Benchmark for CuSbF6 (R-3)

### Lattice constant c
| source | value | notes |
|---|---|---|
| GGA-PBEsol | 13.93 Å | calculated |
| r²SCAN | 14.2 Å | calculated |
| r²SCAN+D3(BJ) | 14.35 Å | calculated |
| measured | 14.53 Å | single crystal, single-crystal XRD |

### Lattice constant a
| source | value | notes |
|---|---|---|
| r²SCAN+D3(BJ) | 5.116 Å | calculated |
| r²SCAN | 5.292 Å | calculated |
| GGA-PBEsol | 5.66 Å | calculated |
| measured | 5.304 Å | single crystal, single-crystal XRD |